Calculated properties

formula, space group, method, remark, formation energy from the elements [eV per atom], experiment
BaHf2S6Sr, P-6m2, RPBE, doubtful: it includes the strain energy of another functional's geometry, -1.82, -
Au3In4Sn, P4mm, rev-vdW-DF2, doubtful: it includes the strain energy of another functional's geometry, -0.05, -
Mn2SSe, P4mm, PBE+D3(BJ), -, -0.46, -
LiNaNb2O6, R3, DFT (LDA), -, -2.89, -
Ca2CdF8Sn, P4mm, PBE+D3, doubtful: it includes the strain energy of another functional's geometry, -2.91, -
Ba2H6Hg, I4/mmm, DFT-PBEsol, -, -0.33, -
La2O7Zr2, Cmc2_1, SevenNet-l3i5 (machine-learned potential), -, -3.40, "La2O7Zr2 (Fd-3m): formation enthalpy -4102 kJ/mol (powder, 298 K, high-temperature oxide melt drop solution calorimetry)"
GeNi3Pd3Si2, Pm, DFT-PBEsol, -, -0.60, -